compound  symmetry  experiment  functional  average volume per atom [Å³/atom]
HfZrSn2O6  R-3m  -  r2SCAN+rVV10  13.8
CuPdO2  P4_2/mmc  -  r2SCAN+U  11.7
In2S3  Immm  In2S3 (R-3c): volume = 21.83 Å³/atom (diffraction)  r2SCAN+rVV10  22.8
CuAl  P2_13  CuAl (C2/m): volume = 14.03 Å³/atom (diffraction)  DFT-PBEsol  13.3
MnTiTe2  R-3m  -  DFT-r2SCAN  24.7
NiIrCl5  C2/m  -  r2SCAN+U+rVV10  21.2
Mg5CrAs4  P2_1/m  -  r2SCAN+rVV10  20.6
MgPdInSb3  R3m  -  r2SCAN+rVV10  26.6